When unstrained WMoS4 (alloy, P63/mmc) is measured, the band gap is 1.4 eV (photoluminescence at ambient conditions). WMoS₄ (P6̄m2) (+0.5% uniaxial strain along [0001]) was studied in GW (G0W0 from LDA), where its calculated energy gap equals 1.39 eV.
cubic spinel cadmium indate (+2.4% biaxial strain in the (001) plane) was studied in RPBE, where its calculated energy gap equals 0.93 eV.